Simulation summary

Q: What does PBE give for alpha-Sn (Fd-3m)?
A: The volume is 36.8 Å³ per atom.
As measured, it has a volume of 34.19 Å³/atom (diffraction).

Q: What does PBEsol give for CaCr4S8 (R-3m) (spins alternating (10-10) planes)?
A: The volume is 19.3 Å³ per atom.

Task: estimate the PET-OMAD-S (machine-learned potential) result for Ni4B3 (Pnma) (-1.6% biaxial strain in the (010) plane).
Answer: volume 8.0 Å³ per atom
Experimentally, unstrained Ni4B3 (Pnma) has a volume of 8.36 Å³/atom (diffraction).

Q: What does PBEsol+D3 give for rhombohedral ZnCdSe2 (R3m)?
A: The volume is 24.9 Å³ per atom.

Q: What does MACE-MPA-0 (machine-learned potential) give for cubic Ca2OsNaO6 (Fm-3m)?
A: The volume is 13.0 Å³ per atom.

Task: estimate the PBEsol result for tetragonal CoFeLa2Si2 (P-4m2) (-1.5% biaxial strain in the (001) plane).
Answer: volume 18.8 Å³ per atom

Task: estimate the SevenNet-0 (machine-learned potential) result for rhombohedral SnBi2ZnO6 (R3).
Answer: volume 14.0 Å³ per atom

Task: estimate the vdW-DF-cx result for hcp zinc (at 8 GPa).
Answer: volume 12.9 Å³ per atom
When Zn (P63/mmc) at ambient pressure is measured, the volume is 15.21 Å³/atom (diffraction).

Task: estimate the MACE-MPA-0 (machine-learned potential) result for orthorhombic In3As2Sb (Imm2).
Answer: volume 31.8 Å³ per atom

Q: What does SevenNet-0 (machine-learned potential) give for trigonal RuTaCN (P3m1) (remark: doubtful: it relaxed to a cell whose proportions differ from the given one's by over 8%)?
A: The volume is 11.6 Å³ per atom.

Q: What does PBE give for monoclinic Mg3As2O8 (P2_1/c)?
A: The volume is 13.9 Å³ per atom.

Q: What does r2SCAN give for wurtzite indium phosphide (P6_3mc)?
A: The volume is 25.7 Å³ per atom.
Experimentally, InP (F-43m) has a volume of 25.03 Å³/atom (diffraction).

Task: estimate the PET-OMat-S (machine-learned potential) result for monoclinic LiSb3O8 (P2_1/c) (at 3 GPa).
Answer: volume 11.5 Å³ per atom
As measured, LiSb3O8 (P21/c) at ambient pressure has a volume of 11.20 Å³/atom (diffraction).

Task: estimate the r2SCAN result for tetragonal AlW4Ti2Ta (P4/mmm).
Answer: volume 16.1 Å³ per atom

Q: What does PBE+U give for CsRb3MnO4 (P-1)?
A: The volume is 22.6 Å³ per atom.

Q: What does r2SCAN give for Ac2ZnGe (Fm-3m)?
A: The volume is 29.6 Å³ per atom.

Q: What does LDA give for rhombohedral TaNaN2 (R-3m) (+4.5% biaxial strain in the (0001) plane)?
A: The volume is 12.3 Å³ per atom.

Task: estimate the PET-MAD-S 1.6 (machine-learned potential) result for Ti2PtPdSi4 (Pm).
Answer: volume 14.9 Å³ per atom

Task: estimate the PBE result for rhombohedral zinc silicon nitride (R-3m).
Answer: volume 8.8 Å³ per atom

Task: estimate the PET-OMat-S (machine-learned potential) result for tetragonal TiLaO2S (P4/mmm) (at 8 GPa).
Answer: volume 14.6 Å³ per atom

Task: estimate the r2SCAN+D3(BJ) result for monoclinic MoW3Se2Te6 (Pm) (-3% biaxial strain in the (001) plane).
Answer: volume 23.7 Å³ per atom

Task: estimate the MACE-MPA-0 (machine-learned potential) result for cubic Ni2LaCaO6 (Fm-3m).
Answer: volume 11.3 Å³ per atom

Task: estimate the r2SCAN+D3(BJ) result for Mg2Si (Fm-3m).
Answer: volume 20.7 Å³ per atom
Experimentally, it has a volume of 21.34 Å³/atom (diffraction).

Task: estimate the PET-OMat-S (machine-learned potential) result for B-beta cesium tin iodide.
Answer: volume 48.9 Å³ per atom
In experiments on CsSnI3 (Pnma), the volume is 43.59 Å³/atom (300 K, diffraction).

Q: What does EAM (force field) give for trigonal Mo2W (P-3m1) (-1.5% uniaxial strain along [0001])?
A: The volume is 15.7 Å³ per atom.

Q: What does MACE-MPA-0+D3(BJ) (machine-learned potential) give for tetragonal Zr4CAs4 (I4/mmm)?
A: The volume is 25.4 Å³ per atom.

Task: estimate the MACE-MPA-0 (machine-learned potential) result for monoclinic LiCsH4SO5 (Cm).
Answer: volume 13.7 Å³ per atom
As measured, it has a volume of 12.84 Å³/atom (diffraction).

Task: estimate the r2SCAN+SOC result for tetragonal PbHfBa2O6 (P4/mmm) (+2.4% uniaxial strain along [001]).
Answer: volume 15.3 Å³ per atom

Task: estimate the LDA result for monoclinic Sn4AgAuNi4 (Pm).
Answer: volume 16.1 Å³ per atom

Q: What does SevenNet-0 (machine-learned potential) give for CsRbGe2Cl6 (Pm) (+1.6% uniaxial strain along [100])?
A: The volume is 35.8 Å³ per atom.

Task: estimate the MACE-MPA-0 (machine-learned potential) result for monoclinic SnGe2SiO8 (P2/m).
Answer: volume 10.0 Å³ per atom

Q: What does PBEsol give for monoclinic InAgPBr (P2/m)?
A: The volume is 21.7 Å³ per atom.